Simulation summary

rock-salt PbTe (space group Fm-3m), +1.5% uniaxial strain along [110]; GFN1-xTB (tight binding); volume 30.2 Å³ per atom [lab value: unstrained PbTe (Fm-3m): volume 33.61 Å³/atom (298 K, diffraction)]
Ag2In2Se3Te (space group C2); HSE06; volume 29.7 Å³ per atom
CaNiMnGe2 (space group I-4m2, #119); LDA (remark: doubtful: the cells may be in different spin or electronic states, so their differences needn't come from the stated change); net moment 0.17 μB per atom
Ta2Ir (space group I4/mcm, #140); HSE06 (remark: doubtful: it includes the strain energy of another functional's geometry); energy of formation -0.54 eV per atom
ordered Ga0.75Al0.25P0.75Sb0.25 (space group R3m, #160); SG4; hole mass (harmonic mean over directions) 0.182 m_e
Ba2LaNbO6 (space group C2/m, #12); DD-RSH-CAM+SOC; computed band gap 5.77 eV
CaSnZnSb2 (space group Cmc21, #36); HSE06; density of states within about 0.2 eV of the Fermi level 0.080 states/eV per atom
CaSn2Te3 (space group P-3m1); r²SCAN; volume 32.8 Å³ per atom
ordered Sc0.5In0.5N (space group R3m, #160), +1.5% uniaxial strain along [0001]; GGA-PBEsol (remark: without LO-TO splitting); top optical phonon 578 cm⁻¹
ordered Sc0.5In0.25Al0.25N (space group P3m1, #156); r²SCAN; volume 13.7 Å³ per atom
vanadium ditelluride (VTe2) (space group R3m, #160); rVV10; density of states within about 0.2 eV of the Fermi level 0.422 states/eV per atom; mean Fermi velocity 1.923 10⁵ m/s; spin polarisation near the Fermi level -46.98 %; largest spin moment on one atom 0.999 μB
ordered Ni5Sn0.5Si0.5 (space group C2/m, #12); HSE06 (remark: doubtful: the cell isn't fully relaxed); energy of formation -0.22 eV per atom
Zr4PtGe (space group I422); GGA-PBEsol (remark: without LO-TO splitting); top optical phonon 242 cm⁻¹
CuSbAs2 (space group I-42d, #122); GGA-PBEsol; elastic constant C33 94.64 GPa; elastic constant C44 33.40 GPa; Poisson's ratio (Hill average) 0.328; longitudinal speed of sound in a polycrystal 4.220 km/s; transverse speed of sound in a polycrystal 2.137 km/s; elastic Debye temperature 247.8 K
MoAg (space group P21/m, #11); HSE12s+SOC (remark: doubtful); mean Fermi velocity 5.880 10⁵ m/s
ordered Sc0.25In0.5Al0.25N (space group Amm2, #38); PET-MAD-S 1.6 (machine-learned potential); bulk modulus 149 GPa
RhSn2 (space group I4/mcm, #140), +3% biaxial strain in the (110) plane; GGA-PBEsol (remark: without LO-TO splitting); top optical phonon 207 cm⁻¹
Na2HgSe2 (space group I4/mmm, #139), +0.8% biaxial strain in the (001) plane; r²SCAN; volume 29.9 Å³ per atom
Ge3Se5O (space group P1); HSE06; energy of formation -0.40 eV per atom
Cs2HgSnTe4 (space group I-42m, #121); PET-OMAD-S (machine-learned potential); energy of formation -0.58 eV per atom
Pb4SnS3Te2 (space group Imm2, #44); HSE06 (remark: doubtful: the cells may differ in a second way, such as a distortion that only some of them made, so their differences needn't come from the stated change); computed band gap 0.65 eV
zircon-type LuPO4 (space group I41/amd), at 8 GPa; BEEF-vdW; volume 11.3 Å³ per atom [lab value: LuPO4 (I41/amd) at ambient pressure: volume 11.40 Å³/atom (diffraction)]
tetrataenite (NiFe), +1.5% uniaxial strain along [100]; r2SCAN+SOC; net moment 1.78 μB per atom [lab value: unstrained NiFe (alloy, Fm-3m): saturation moment per atom 1.64 μB (magnetic induction)]
Y3PdIn2Al3 (space group P-62m); SevenNet-l3i5 (machine-learned potential); lowest optical phonon at the zone centre (negative if imaginary) 73.51 cm⁻¹
Sr2CuZn (space group R3m, #160); HSE06; energy of formation -0.13 eV per atom
Rb2YGaBr6 (space group R-3, #148), on the lattice of Rb2ScGaBr6; r²SCAN (remark: without LO-TO splitting); top optical phonon 194 cm⁻¹
Ti2TaWN2 (space group P4mm, #99); PET-MAD-S 1.6 (machine-learned potential); volume 12.2 Å³ per atom
Si4C3Ge (space group I-42m, #121), +1% uniaxial strain along [110]; MN12-SX; computed band gap 0.93 eV
Ga2SeS (space group P3m1), +0.5% uniaxial strain along [1-100]; r2SCAN+D3(BJ); energy relative to the unstrained cell 0.184 meV/atom; uniaxial stress, positive in tension 0.511 GPa
ordered Hf0.5Zr0.5S2 (space group P2/m, #10); HSE06+D3; lattice constant a 6.303 Å; lattice constant b 3.639 Å; lattice constant c 12.31 Å; density 4.747 g/cm³; mean distance to the nearest neighbour 2.536 Å; β of the conventional cell 99.66 °
CdAlSbSe (space group R3m, #160), -3% biaxial strain in the (0001) plane, other dimensions held; evGW0@r2SCAN; computed smallest direct gap 1.604 eV
LaScPt2Zn (space group I-4m2, #119), +3% biaxial strain in the (001) plane, other dimensions held; WC; computed band gap 0.00 eV